BiGeTe2 (space group R-3m) by WC+SOC => calculated energy band gap 0.0 eV
AlInGaBAs4 (space group Pm), at 1.5 GPa by HSE06 => lattice parameter a 5.632 Å, b 3.862 Å, unit-cell parameter c 7.783 Å, ρ_calc 5.120 g/cm3, avg. NN distance rNN 2.288 Å, shortest center-to-vertex distance in the Ga coordination polyhedron 2.418 Å
NaLiS (space group F-43m) by PBEsol => enthalpy of formation -1.1 eV per atom
TaNbCo6Al4 (space group I4/mmm) by r2SCAN+rVV10 => mean density of states in a window of roughly ±0.4 eV centred on EF 0.498 states/eV per atom
In4AsN2P (space group Cm) by PBEsol => enthalpy of formation 0.1 eV per atom
CrMo3Ru2 (space group R-3m), -2.4% biaxial strain in the (11-20) plane by MACE-MPA-0 (machine-learned potential) => frequency of the lowest Γ-point optical mode (negative values denote imaginary frequencies) 71.45 1/cm
Y5GaN6 (space group P2/m) by PBEsol => direction-averaged hole mass mh (harmonic mean) 0.348 m_0, Hill shear modulus 92.53 GPa, E_VRH 234.3 GPa, Voigt-Reuss-Hill Poisson ratio ν_VRH 0.266, polycrystalline longitudinal sound velocity 6.918 km/s
Ti2NbV2Fe (space group C2/m), -4.5% biaxial strain in the (100) plane, other dimensions held by LDA (remark: doubtful: the average over energy may be far from the value at the Fermi level itself, and can even change the other way) => mean density of states in a window of roughly ±0.2 eV centred on EF 0.833 states/eV per atom
GeTa3C3Sn (space group Amm2) by PET-OMat-S (machine-learned potential) => frequency of the lowest Γ-point optical mode (negative values denote imaginary frequencies) 74.32 1/cm
TiMoSi2C4 (space group P3m1), at 4 GPa by optB88-vdW => average volume per atom 12 A^3/atom
Te4O4SeS3 (space group Cm) by rVV10 => bulk modulus K 32 GPa
Mg5S3Se2 (space group Cm) by HSE06 => average distance d_avg from Mg to the 4 nearest atoms 2.503 Å
TaPt2 (space group Immm), at 3 GPa by r2SCAN => longest center-to-vertex distance in the Ta coordination polyhedron 2.860 Å, (V − V0)/V0 -1.067 %
NaIn2ClBr2 (space group I4/mmm) by PBEsol => me* 0.34 m_0
PbMgSSe (space group P-4m2) by r2SCAN (remark: without LO-TO splitting) => highest Γ-point phonon frequency 320 1/cm
TiVS2Te2 (space group P-6m2), on the lattice of TiMoS2Te2 by PBEsol+DMFT => calculated energy band gap 0.0 eV
NiAs-type CrTe (space group P63/mmc) by LDA (VWN) => net magnetization 1.9 Bohr magnetons per atom [measured: saturation moment per atom 1.25 μB]
CoPt4Ni (space group P4/mmm) by LDA => net magnetization 0.6 Bohr magnetons per atom
TiZr3SSe7 (space group P3m1), +1% biaxial strain in the (0001) plane by HSE06+D3 => calculated energy band gap 0.8 eV
BaCu2AsP (space group I4mm) by PET-OMAD-S (machine-learned potential) => enthalpy of formation -0.5 eV per atom
Fe5In (space group P-3m1) by HSE06 (remark: without LO-TO splitting) => highest Γ-point phonon frequency 294 1/cm
K3BAs2 (space group C2/c) by r2SCAN => static dielectric constant 9
SrMgZnGa2 (space group I-4m2), at 2 GPa by PET-OMat-S (machine-learned potential) => frequency of the lowest Γ-point optical mode (negative values denote imaginary frequencies) 88.66 1/cm
CsAgTe (space group P63/mmc) by vdW-DF3-opt1 (remark: doubtful: it includes the strain energy of another functional's geometry) => enthalpy of formation -0.7 eV per atom
InSbF6 (space group C2/m) by HSE06+BSE => Eb^exc of the direct-exciton ground state 0.930 eV, excitation energy of the lowest-lying bright excitonic state 3.842 eV, index of refraction at 589 nm (excitons included) 1.831
SrCa5O6 (space group C2/m), -1.5% biaxial strain in the (001) plane by PBEsol => static dielectric constant 16
GaGeSb (space group P-3m1) by r2SCAN+SOC => average volume per atom 27 A^3/atom
BaCdAu2Ga (space group I-4m2) by HSE12 => calculated energy band gap 0.0 eV
Ca6S5Se (space group C2/m), at 4 GPa by r2SCAN => static dielectric constant 10
ZrNbCSi (space group P-3m1) by r2SCAN+D3(BJ)-ATM => mean density of states in a window of roughly ±0.2 eV centred on EF 0.378 states/eV per atom
stannite copper cadmium germanium selenide (space group I-42m) by HSE06 => calculated smallest direct gap 0.874 eV [measured: band gap 1.2 eV (tetragonal stannite, single crystal, 300 K, optical absorption)]
Ca2MgTe3 (space group P-3m1) by SCAN => enthalpy of formation -1.5 eV per atom